Calculations on the Pt-Ni-Cu-Al compound PtNiCu2Al4 (Pmm2) with BLYP (remark: doubtful: it includes the strain energy of another functional's geometry) yield a formation energy of -0.5 eV/atom.
Calculations on yttrium hafnium zirconium oxide (Y4HfZrO10) (Amm2) (+1.5% biaxial strain in the (100) plane) with GGA-PBE yield a lattice constant a of 10.80 Å, a lattice constant b of 4.178 Å, a lattice constant c of 11.40 Å, a density of 5.068 g/cm³, a mean distance to the nearest neighbour of 2.142 Å and a shortest distance from Y to its first shell of neighbours of 2.223 Å.
Calculations on cubic spinel copper chromite with GGA-PBE yield a largest spin moment on one atom of 2.243 μB. When CuCr2O4 (Fddd) is measured, the ordered moment is 2.61 μB (for Cr, 2 K, neutron powder diffraction).
Calculations on scandium silver zirconium oxide (ScAgZr2O6) (I-42m) with GGA-PBEsol yield a formation energy of -2.8 eV/atom.
Calculations on W2Si3C5 (R3m) (+2% uniaxial strain along [0001]) with PET-OMAD-S (machine-learned potential) yield a volume of 11 Å³/atom.
With GGA-PBEsol, we obtain for the Co-Pt-Ni compound Co3Pt2Ni3 (P4mm) a net magnetic moment of 1.0 μB/atom.
With GGA-PBEsol, we obtain for magnesium nickel oxide (MgNiO2) (R-3m) (+2.4% biaxial strain in the (0001) plane) a strain normal to the (0001) plane of -1.907 %.
Calculations on a sheet of NbSSe with DFT-LDA yield a density of states within about 0.2 eV of the Fermi level of 0.900 states/eV per atom.
Calculations on Ni2BaPAs (I4mm) (+0.5% biaxial strain in the (001) plane) with GGA-PBEsol yield an energy relative to the unstrained cell of 0.168 meV/atom and a mean in-plane stress, positive in tension of 0.451 GPa.
Calculations on HfZrO4 (HZO) (P-4m2) (at 3 GPa) with GGA-PBE yield a lattice constant a of 3.590 Å, a lattice constant c of 5.208 Å, a density of 8.253 g/cm³, a mean distance to the nearest neighbour of 2.071 Å and a mean distance from the Zr site to its 4 nearest neighbours of 2.076 Å.
Calculations on SnGeO2 (P4/nmm) (+3% uniaxial strain along [110]) with LDA (VWN) yield a theoretical band gap of 1.0 eV.
With PBE+rVV10L, we obtain for the Na-Sr-Hg compound NaSrHg2 (Fm-3m) a density of states within about 0.2 eV of the Fermi level of 0.871 states/eV per atom and a mean Fermi velocity of 5.451 10⁵ m/s.